{"compound": "C2I4O2Pt2", "space_group": "C2/c", "method": "HSE06+D3(BJ)", "theoretical Eg (direct) [eV]": 2.688}
{"compound": "chromium(III) nitride", "space_group": "P-6m2", "method": "DFT-LDA", "remark": "doubtful: it includes the strain energy of another functional's geometry", "E − E(P63/mmc) [meV per atom]": -0.13}
{"compound": "CdPb2ZnO4", "space_group": "Imm2", "method": "HSE", "remark": "doubtful: it relaxed to a cell whose proportions differ from the given one's by over 8%", "average volume per atom [Å³/atom]": 21.0}
{"compound": "KAgC2N2", "space_group": "R-3m", "system": "-3% axial strain along [1-100] at fixed cross-section", "method": "TASK", "theoretical band gap [eV]": 4.63}
{"compound": "AgGe2Te3", "space_group": "C2/c", "method": "GGA-PBEsol", "average volume per atom [Å³/atom]": 24.5}
{"compound": "Ti6MoCu", "space_group": "Pmmm", "method": "r²SCAN", "electronic density of states near the Fermi level (within about 0.2 eV) [states/eV per atom]": 1.242, "VRH shear modulus G [GPa]": 48.54, "polycrystalline Young's modulus (Hill) [GPa]": 129.2, "polycrystalline Poisson's ratio ν (Hill average)": 0.331, "vL (polycrystal) [km s⁻¹]": 5.772, "transverse wave speed cT in a polycrystalline solid [km s⁻¹]": 2.902}
{"compound": "ordered CdAuAs0.5Sb0.5", "space_group": "P3m1", "method": "MACE-MPA-0 (machine-learned potential)", "remark": "without LO-TO splitting", "highest optical phonon frequency at Γ [cm^-1]": 106}
{"compound": "UPt2In", "space_group": "I4/mmm", "system": "+1% biaxial strain in the (001) plane", "method": "HSE", "electronic density of states near the Fermi level (within about 0.4 eV) [states/eV per atom]": 0.525, "largest local spin magnetic moment μ_spin [μB]": 1.934}
{"compound": "RuPtPdCu", "space_group": "F-43m", "method": "r²SCAN+rVV10", "total magnetic moment per atom [μB per atom]": 0.76}
{"compound": "HgB2GeO6", "space_group": "R-3", "system": "-0.75% biaxial strain in the (11-20) plane", "method": "r²SCAN", "c-axis lattice parameter [Å]": 15.42, "volumetric mass density [g/cm^3]": 6.491, "mean distance to the closest neighbouring atom [Å]": 1.525, "distance from oxygen to the closest atom in its first coordination shell [Å]": 1.374, "maximum first-shell bond length around oxygen [Å]": 1.377, "out-of-plane strain ε⊥ for the (11-20) orientation [%]": 0.561}
{"compound": "Mg6SnO8", "space_group": "Fm-3m", "method": "HSE", "theoretical band gap [eV]": 5.61}
{"compound": "ordered Zn0.5Cd0.5Te", "space_group": "P-4m2", "system": "+3% axial strain along [110] at fixed cross-section", "method": "GGA-PBEsol", "electron effective mass [m₀]": 0.06}
{"compound": "CaTiIrAl", "space_group": "P4222", "method": "optB88-vdW", "remark": "doubtful", "electronic density of states near the Fermi level (within about 0.4 eV) [states/eV per atom]": 0.485}
{"compound": "ZrSnSe2Te2", "space_group": "P-3m1", "method": "OFR2", "remark": "doubtful: it includes the strain energy of another functional's geometry", "E_f [eV/atom]": -0.72}
{"compound": "Rh4Pt", "space_group": "R-3m", "method": "PET-OMat-S (machine-learned potential)", "lowest zone-centre optic mode frequency (negative when imaginary) [cm^-1]": 64.95}
{"compound": "SnGe5SeTe5", "space_group": "Cm", "method": "r²SCAN", "remark": "doubtful", "hole effective mass (harmonic mean over directions) [m₀]": 0.242}
{"compound": "ilmenite-type calcium metastannate", "system": "+0.75% shear, axes [0001] and [1-100]", "experiment": "unstrained CaSnO3 (R-3): band gap = 4.4 eV (powder, optical absorption)", "method": "r²SCAN", "theoretical band gap [eV]": 3.74}
{"compound": "N-diniobium pentoxide", "experiment": "Nb2O5 (C2/c): volume = 11.91 Å³/atom (diffraction)", "method": "GGA-PBEsol", "average volume per atom [Å³/atom]": 14.0}
{"compound": "NpRu2Si2", "space_group": "I4/mmm", "method": "r²SCAN+SOC", "total magnetic moment per atom [μB per atom]": 0.70}
{"compound": "LiAgCrO4", "space_group": "I-4", "system": "+3.6% axial strain along [001] at fixed cross-section", "method": "WC", "theoretical band gap [eV]": 1.60}
{"compound": "C24H15NF6O8S8", "space_group": "P-1", "method": "HISS+SOC", "theoretical band gap [eV]": 0.73}
{"compound": "SnTi3C2Se2", "space_group": "P3m1", "system": "at 2 GPa", "method": "r²SCAN", "electronic density of states near the Fermi level (within about 0.2 eV) [states/eV per atom]": 0.371}
{"compound": "ordered Sn2ZnS1.5Se1.5", "space_group": "C2/m", "system": "at 6 GPa", "method": "AM05", "electronic density of states near the Fermi level (within about 0.4 eV) [states/eV per atom]": 0.150}
{"compound": "Ca2MgTl4Al2", "space_group": "P-1", "system": "P-1 ordering, 67% unlike pairs", "method": "r²SCAN", "electronic density of states near the Fermi level (within about 0.4 eV) [states/eV per atom]": 0.363}
{"compound": "CsHgGaF6", "space_group": "P312", "method": "HSE06+BSE", "Eb (lowest direct exciton) [eV]": 2.066, "lowest optically allowed excitonic transition energy [eV]": 3.789, "refractive index at λ = 589 nm from the Bethe–Salpeter equation": 1.569}
{"compound": "hcp copper", "experiment": "Cu (Fm-3m): longitudinal speed of sound = 4660 m/s (ultrasonic); Cu (phase not stated): transverse speed of sound = 2325 m/s, or 2.325 km/s (annealed, shear waves), Debye temperature = 315 K (14 to 773 K, calorimetric, heat capacity Debye fit)", "method": "DFT-LDA", "vL (polycrystal) [km s⁻¹]": 5.279, "transverse wave speed cT in a polycrystalline solid [km s⁻¹]": 2.530, "Debye temperature from elastic constants [K]": 380.8}
{"compound": "HfTi3CN2", "space_group": "P1", "system": "uniaxial [100] strain of -1.6%", "method": "HSE", "electronic density of states near the Fermi level (within about 0.4 eV) [states/eV per atom]": 0.247, "strain energy per atom [meV per atom]": 3.205, "σ (uniaxial, tension positive) [GPa]": -5.640}
{"compound": "BaIn4As2", "space_group": "C2/m", "method": "PET-OMAD-S (machine-learned potential)", "remark": "without LO-TO splitting", "highest optical phonon frequency at Γ [cm^-1]": 173}
{"compound": "Cu2SnS2Te", "space_group": "Imm2", "method": "GGA-PBEsol", "VRH shear modulus G [GPa]": 25.00, "polycrystalline Young's modulus (Hill) [GPa]": 66.85, "polycrystalline Poisson's ratio ν (Hill average)": 0.337, "vL (polycrystal) [km s⁻¹]": 4.304, "transverse wave speed cT in a polycrystalline solid [km s⁻¹]": 2.134, "Debye temperature from elastic constants [K]": 254.3}
{"compound": "Ga2Al3N5", "space_group": "Imm2", "system": "+6.75% shear strain between [001] and [100]", "method": "GGA-PBEsol", "electron effective mass [m₀]": 0.25}
{"compound": "Kr", "space_group": "P63/mmc", "method": "rVV10", "total energy with respect to the face-centered cubic phase [meV per atom]": -0.03}
{"compound": "Y2Co5P2", "space_group": "P4/mmm", "method": "GGA-PBEsol", "lowest zone-centre optic mode frequency (negative when imaginary) [cm^-1]": 115.0}